Calculated properties

1. Sc2Hf2Pd9Pt3 intermetallic (space group I4/mmm, No. 139): r2SCAN density of states within about 0.4 eV of the Fermi level 0.460 states/eV per atom, energy of mixing from ScHfPt6 and ScHfPd6 in the P4/mmm structure -10.06 meV/atom
2. Nb5B2As (space group Fmmm, No. 69), neutral H interstitial defect, supercell of 32 atoms: PBEsol density of states within about 0.4 eV of the Fermi level 0.321 states/eV per atom
3. barium molybdenum telluride (BaMo3Te3) (space group P63/m, No. 176): optB86b-vdW density of states within about 0.4 eV of the Fermi level 0.609 states/eV per atom
4. D024 ZrPt3 (space group P63/mmc): HSE06 density of states within about 0.4 eV of the Fermi level 0.112 states/eV per atom
5. ordered Sr1.5Ca0.5Zn (space group P4/mmm, No. 123): PBEsol density of states within about 0.4 eV of the Fermi level 0.875 states/eV per atom
6. molybdenum borocarbide (Mo2BC) (space group Cmcm, No. 63), N replacing C, substituted fraction x = 1/8: r2SCAN+rVV10 density of states within about 0.4 eV of the Fermi level 0.378 states/eV per atom
7. Ca3PtZn8 intermetallic (space group R-3m, No. 166): r2SCAN+SOC density of states within about 0.4 eV of the Fermi level 0.399 states/eV per atom
8. Ga2Al2N3As (space group P1, No. 1), neutral Ga vacancy (site 3 of 4), supercell of 32 atoms: r2SCAN+SOC density of states within about 0.4 eV of the Fermi level 0.123 states/eV per atom
9. Nb4AlC2P (space group P-6m2, No. 187), neutral Al on the Nb site (site 1 of 2), supercell of 32 atoms: PBEsol density of states within about 0.4 eV of the Fermi level 0.381 states/eV per atom
10. Rb2MoBr5I (space group I4mm, No. 107): AM05 density of states within about 0.4 eV of the Fermi level 0.417 states/eV per atom, spin polarisation near the Fermi level 98.86 %, largest spin moment on one atom 1.658 μB
11. strontium tantalum titanium oxide (Sr4TaTi3O12) (space group Im-3m, No. 229), neutral O vacancy (next to 2 Ti), supercell of 40 atoms: HSE06 density of states within about 0.4 eV of the Fermi level 0.192 states/eV per atom
12. Fe5Al3 intermetallic (space group Im-3m, No. 229), neutral Fe vacancy (next to 8 Fe), supercell of 32 atoms: PBEsol density of states within about 0.4 eV of the Fermi level 0.892 states/eV per atom, spin polarisation near the Fermi level -30.39 %, net spin moment of the cell 22.65 μB, largest spin moment on one atom 2.292 μB
13. titanium monoselenide (TiSe) (space group P-6m2, No. 187): GFN1-xTB (tight binding) density of states within about 0.4 eV of the Fermi level 3.174 states/eV per atom
14. ZrRh (space group Cmcm): PBEsol density of states within about 0.4 eV of the Fermi level 0.591 states/eV per atom, shear modulus (Hill average) 53.61 GPa, Young's modulus (Hill average) 146.1 GPa, Poisson's ratio (Hill average) 0.363, longitudinal speed of sound in a polycrystal 5.219 km/s, transverse speed of sound in a polycrystal 2.422 km/s
15. NbAu2 intermetallic (space group P6/mmm, No. 191), Ti replacing Au, substituted fraction x = 1/18: HSE06 density of states within about 0.4 eV of the Fermi level 0.373 states/eV per atom, spin polarisation near the Fermi level 16.48 %, largest spin moment on one atom 0.927 μB
16. L12 TaIr3 (space group Pm-3m, No. 221): r2SCAN+SOC density of states within about 0.4 eV of the Fermi level 0.378 states/eV per atom
17. niobium subcarbide (Nb2C) (space group Pnma, No. 62), Mn replacing Nb (site 2 of 2), substituted fraction x = 1/16: HSE06 density of states within about 0.4 eV of the Fermi level 0.283 states/eV per atom, spin polarisation near the Fermi level 8.04 %, net spin moment of the cell 2.184 μB, largest spin moment on one atom 3.211 μB
18. AlB2-type thorium disilicide: TM density of states within about 0.4 eV of the Fermi level 0.582 states/eV per atom
19. Fe4Cu3CdO12 (space group Im-3), neutral Cu-on-Fe antisite, 40-atom cell: r2SCAN+rVV10 (remark: doubtful) density of states within about 0.4 eV of the Fermi level 0.262 states/eV per atom, spin polarisation near the Fermi level -18.49 %, net spin moment of the cell 21.15 μB, largest spin moment on one atom 3.757 μB
20. TaCo7 intermetallic (space group Fm-3m, No. 225): OFR2 density of states within about 0.4 eV of the Fermi level 0.954 states/eV per atom, spin polarisation near the Fermi level -67.73 %, largest spin moment on one atom 2.009 μB
21. titanium iron aluminum silicide (Ti3FeAl3Si2) (space group P31m, No. 157), neutral Fe on the Ti site, supercell of 27 atoms: HSEsol (remark: doubtful: the cells may be in different spin or electronic states, so their differences needn't come from the stated change) density of states within about 0.4 eV of the Fermi level 0.347 states/eV per atom
22. A-site-ordered spinel CuInCr4S8: mBEEF density of states within about 0.4 eV of the Fermi level 0.114 states/eV per atom, spin polarisation near the Fermi level 60.94 %, largest spin moment on one atom 3.054 μB [measured: ordered moment 2.54 μB (A-site ordered spinel (breathing pyrochlore), for Cr, 2 K, powder neutron diffraction)]
23. palladium nickel platinum germanide (PdNi5PtGe4) (space group P3m1, No. 156): r2SCAN+rVV10 density of states within about 0.4 eV of the Fermi level 0.520 states/eV per atom
24. tetragonal yttrium disilicide, Ti replacing Y, substituted fraction x = 1/10: PBEsol density of states within about 0.4 eV of the Fermi level 0.444 states/eV per atom